Q: What does PET-OMat-S+D3(BJ) (machine-learned potential) give for Hg1 S7 Zn6 [#160] (remark: without LO-TO splitting)?
A: The top zone-centre optical mode is 347 cm-1.

Q: What does DFT-PBEsol give for Al2 Co2 Pt1 Ti1 [#38]?
A: The ΔE_f is -0.69 eV per atom.

Task: estimate the MACE-MPA-0 (machine-learned potential) result for Ga5 Ir1 Zr1 [#123].
Answer: volume 17.3 Å3/atom

Q: What does DFT (r2SCAN) give for orthorhombic MnCoSi [Pnma]?
A: The electronic DOS in a window of about ±0.4 eV centered on the Fermi energy is 0.326 states/eV per atom, the degree of spin polarisation around E_F is -24.05 % and the maximum site-projected spin moment is 3.394 μB.
Experimentally, it has an ordered moment of 2.2 μB (for Mn, roughly, in the non-collinear state).

Task: estimate the r²SCAN+rVV10 result for C10H4F2O2S [#62] (at 1.5 GPa).
Answer: conduction-band effective mass 2.17 m_0

Q: What does DFT-PBEsol give for Ag4 Ni5 [#139]?
A: The magnetization M is 0.21 μB/atom.

Task: estimate the DFT (r2SCAN) result for C2 Ga1 Nb4 P1 [#187].
Answer: volume 14.1 Å3/atom

Q: What does DFT (r2SCAN) give for Ir7 Pt1 [#42] (+3% axial strain in the [001] direction)?
A: The maximum first-shell bond length around platinum is 2.806 Å and the mean transverse strain ε_trans is -0.822 %.

Q: What does BEEF-vdW give for Fe6 Ga1 Tl1 [#123]?
A: The electronic DOS in a window of about ±0.2 eV centered on the Fermi energy is 0.486 states/eV per atom, the degree of spin polarisation around E_F is -56.57 % and the maximum site-projected spin moment is 2.496 μB.

Q: What does SevenNet-0 (machine-learned potential) give for Si3Bi4 [P-43m] (at 2 GPa)?
A: The volume is 29.8 Å3/atom.

Task: estimate the DFT (r2SCAN) result for Ga5N2P2As [Imm2] (-1% uniaxial strain along [010]) (remark: doubtful).
Answer: hole effective mass (harmonic mean over directions) 0.227 m_0

Q: What does revTPSS give for Cu2 Rh1 Ti1 [#139] (+3% axial strain in the [100] direction)?
A: The electronic DOS in a window of about ±0.2 eV centered on the Fermi energy is 0.432 states/eV per atom and the mean carrier speed at the Fermi energy is 3.719 10⁵ m/s.

Task: estimate the EAM (force field) result for Ti2Ag5 [I4/mmm] (remark: without LO-TO splitting).
Answer: top zone-centre optical mode 257 cm-1

Q: What does DFT (LDA) give for C11H24Cl6Al2Te2 [#2] (remark: doubtful: it includes the strain energy of another functional's geometry)?
A: The ΔE_f is -0.44 eV per atom.

Q: What does LDA (VWN) give for Ag2 Br6 Ru1 [#148]?
A: The magnetization M is 0.21 μB/atom.

Task: estimate the DFT-PBEsol result for Ge1 Mo2 Ni2 Si3 [#99].
Answer: volume 12.8 Å3/atom

Task: estimate the rev-vdW-DF2 result for Al2 Cu1 Se4 [#166].
Answer: computed electronic band gap 0.00 eV

Q: What does optB88-vdW give for Sb3 Se4 [#176]?
A: The electronic DOS in a window of about ±0.4 eV centered on the Fermi energy is 0.432 states/eV per atom.

Task: estimate the MACE-MPA-0 (machine-learned potential) result for CaH4O2Br2 [C2/m].
Answer: bulk elastic modulus 20 GPa

Task: estimate the TM result for Co5 Ni2 Pt2 Ru1 [#99] (remark: doubtful: it includes the strain energy of another functional's geometry).
Answer: ΔE_f 0.12 eV per atom

Task: estimate the hybrid DFT (HSE06) result for Ba1 F6 Mn1 Zn1 [#149].
Answer: unit-cell parameter a 5.527 Å, lattice parameter c 5.536 Å, density 4.213 g/cm³ and mean nearest-neighbour (NN) spacing 2.123 Å

Q: What does rigid-ion Morse (force field) give for Ge1 O4 Sn1 [#65]?
A: The lowest ω_opt(Γ) (< 0 if imaginary) is 166.5 cm-1.

Q: What does PET-OMAD-S (machine-learned potential) give for La3 Rh4 Si4 [#71]?
A: The polycrystalline shear modulus in the Voigt-Reuss-Hill approximation is 38.70 GPa, the modulus of elasticity (Hill average) is 105.1 GPa, the Poisson's ratio (Hill) is 0.357, the longitudinal sound velocity v_l (polycrystalline) is 4.821 km s⁻¹, the isotropic aggregate V_S is 2.272 km s⁻¹ and the elastic Debye temperature θ_D is 285.6 K.

Task: estimate the SG4 result for argyrodite Li6PO5Br.
Answer: volume 10.9 Å3/atom